First-principles data

When delta-VN is calculated with DFT (PBE), the crystallographic density D$_x$ is 6.178 g/cm3, the average distance from each atom to its closest neighbor is 2.059 Å, the lattice parameter a is 4.118 Å and the avg. NN distance at the V site (6 neighbors) is 2.059 Å. As measured, it has a density of 6.04 g/cm³ (cubic) and a = 4.128 Å (NaCl type). When NaLiS$_2$ in P6$_3$/mmc, #194 is calculated with DFT (LDA), the formation energy per atom is -1.03 eV atom⁻¹. We ran GW (G0W0@PBE) on CaZrO$_3$ in P3m1, #156 (biaxially strained by +2% in the (0001) plane) and found that its calculated energy gap is 5.28 eV. We ran PBE+D3(BJ) on NaZn$_2$Ge$_2$ in I4/mmm, #139 (uniaxial strain ∥ [001]: -2%) and found that its mean density of states in a window of roughly ±0.2 eV centred on E$_F$ is 0.197 states/eV per atom, its E(ε) − E(0) is 2.890 meV atom⁻¹ and its stress along the uniaxial loading direction (positive for tension) is -2.295 GPa. When wurtzite BP in P6$_3$mc, #186 is calculated with SevenNet-l3i5 (machine-learned potential), the cell volume per atom is 11.7 Å3/atom. In experiments on BP (F-43m), the volume is 11.77 Å³/atom (diffraction). We ran MACE-MPA-0 (machine-learned potential) on Mo$_5$Ag in P2/m, #10 (uniaxial strain ∥ [001]: +2%) and found that its cell volume per atom is 16.1 Å3/atom. We ran DFT (PBEsol) on Ga3AlN2P2 in Cm (+1.5% shear strain between [010] and [100]) and found that its average distance from each atom to its closest neighbor is 2.046 Å, its shortest N nearest-neighbour distance is 1.877 Å and its maximum first-shell bond length around nitrogen is 2.109 Å. We ran TASK on rock-salt SnS and found that its calculated energy gap is 0.00 eV. Experiment gives SnS (orthorhombic, Pnma) a band gap of 1.08 eV (single crystal, 300 K, indirect, optical absorption). We ran PBE+D3(BJ) on trigonal In4S2SeTe in P3m1, trigonal ((0001) in-plane biaxial strain of +3%) and found that its E(ε) − E(0) is 10.46 meV atom⁻¹ and its average in-plane stress (tensile positive) is 1.796 GPa. When Cs2ClBr in P4/mmm (+3% biaxial strain in the (001) plane) is calculated with MACE-MPA-0 (machine-learned potential), the cell volume per atom is 41.7 Å3/atom. When InBr in Cmcm, #63 (uniaxial strain ∥ [100]: +2%) is calculated with rev-vdW-DF2, the E(ε) − E(0) is 0.501 meV atom⁻¹ and the stress along the uniaxial loading direction (positive for tension) is 0.277 GPa. We ran DFT (PBEsol) on CdHgTe$_2$ in P$\bar{4}$m2, #115 and found that its lattice parameter a is 4.607 Å, its lattice parameter c is 6.488 Å, its crystallographic density D$_x$ is 6.851 g/cm3, its average distance from each atom to its closest neighbor is 2.815 Å, its shortest Hg nearest-neighbour distance is 2.822 Å and its maximum first-shell bond length around mercury is 2.822 Å. We ran DFT (PBEsol) on Ti$_4$AlC$_2$Sn in P$\bar{6}$m2, #187 (applied [11$\bar{2}$0]–[0001] shear of +2.25%) and found that its mean density of states in a window of roughly ±0.2 eV centred on E$_F$ is 0.353 states/eV per atom, its E(ε) − E(0) is 2.482 meV atom⁻¹ and its shear stress is 2.501 GPa. When SiSn in R-3m (-1% biaxial strain in the (11-20) plane) is calculated with DFT (PBEsol) (remark: without LO-TO splitting), the highest optical phonon frequency at Γ is 455 1/cm. We ran r2SCAN+D3(BJ)-ATM on δ-GaSe in P63mc (-2.4% biaxial strain in the (0001) plane) and found that its lowest zone-center optical phonon frequency (negative if imaginary) is 11.37 1/cm, its mean high-frequency relative permittivity is 6.707 and its long-wavelength index of refraction (isotropic average) is 2.590. In the lab, unstrained GaSe (phase not stated) shows an electronic permittivity of 7.443 (high frequency) and a refractive index of 3 (at 514 nm, coarsely rounded value). We ran PBE+U on Cs$_3$MnFe$_2$F$_9$ in P6$_3$/mmc, #194 and found that its highest spin moment of any atom is 4.670 Bohr magnetons.